Calculated properties

Formula & Symmetry & Case & Functional & Result & experimental value \\
\hline
Au2Bi2PNCl2 & R3m & at 1.5 GPa & rVV10 & dilatation ΔV/V -3.502 % & - \\
ordered Sn$_{0.25}$Si$_{0.75}$C & P3m1, trigonal & +3% biaxial strain in the (0001) plane, other dimensions held & PBEsol & mean nearest-neighbor separation 1.927 angstrom; shortest Sn–neighbor distance in the first coordination shell 2.091 angstrom; longest Sn–neighbour distance in the first coordination sphere 2.215 angstrom & - \\
BiSbS$_3$ & R3m, rhombohedral & - & PBE+D3 & lowest zone-centre optic mode frequency (negative when imaginary) 51.01 1/cm & - \\
Ti$_2$ZrHfO$_8$ & Pmm2, orthorhombic & +1.2% uniaxial strain along [001] & HSE06+D3(BJ)-ATM & computed electronic band gap 3.64 eV & - \\
L12 Pt$_3$Sc & Pm-3m, cubic & - & r2SCAN & average volume per atom 15.8 Å3/atom & volume = 15.45 Å³/atom (diffraction) \\
Fe2PtPdNi4 & Pmmm & +1% biaxial strain in the (001) plane & PBEsol & average DOS within approximately ±0.2 eV of the Fermi level 0.815 states/eV per atom; spin polarisation in the vicinity of the Fermi level -62.38 %; maximum local spin moment 2.992 μB; E$_{strained}$ − E$_{unstrained}$ 2.018 meV per atom; average in-plane stress (σ$_{xx}$ + σ$_{yy}$)/2 (tensile > 0) 2.727 GPa & - \\
AlFeCo$_2$ & Fm-3m, cubic & - & revPBE & mean Fermi velocity ⟨v$_F$⟩ 6.392 10⁵ m/s; maximum local spin moment 2.771 μB & CoFe0.5Al0.5 (Pm-3m): ordered moment = 2.68 μB (film, 10 nm, for Fe, 300 K, XMCD sum rules) \\
Ta$_3$WN$_4$ & P-3m1, trigonal & - & PBE & average DOS within approximately ±0.2 eV of the Fermi level 0.239 states/eV per atom & - \\
CSi$_7$ & Amm2, orthorhombic & +2.4% biaxial strain in the (100) plane & MACE-MPA-0 (machine-learned potential) & E$_{strained}$ − E$_{unstrained}$ 10.61 meV per atom; average in-plane stress (σ$_{xx}$ + σ$_{yy}$)/2 (tensile > 0) 3.843 GPa & - \\
SnIn$_2$CdO$_6$ & P-6m2, hexagonal & - & MACE-MPA-0 (machine-learned potential) & Voigt–Reuss–Hill shear modulus 16.81 GPa; VRH-averaged elastic modulus E 47.56 GPa; elastic constant C$_{11}$ 184.3 GPa; elastic constant C$_{12}$ 175.0 GPa; elastic constant C$_{13}$ 60.64 GPa; elastic constant C$_{33}$ 71.17 GPa & - \\
CdI2 & - & sheet & LDA & ionization potential (IP) 6.48 eV & - \\
GaAl3As4 & Amm2 & -1.5% uniaxial strain along [100] & PBEsol & average volume per atom 22.6 Å3/atom & - \\
ordered Zn$_{0.5}$Cd$_{0.5}$ & Fd-3m, cubic & - & PET-OMat-S (machine-learned potential) & lowest zone-centre optic mode frequency (negative when imaginary) 66.57 1/cm & - \\
cinnabar-type HgO & - & - & HSE06 & computed electronic band gap 2.55 eV & HgO (montroydite, Pnma): band gap = 1.9 eV \\
Y$_3$Si$_6$N$_{11}$ & P4bm, tetragonal & -0.75% biaxial strain in the (110) plane & PET-MAD-S 1.6 (machine-learned potential) & average volume per atom 11.7 Å3/atom & - \\
ordered Hf$_{0.625}$Ti$_{0.375}$N & C2/m, monoclinic & - & MACE-MPA-0 (machine-learned potential) & average volume per atom 11.0 Å3/atom & - \\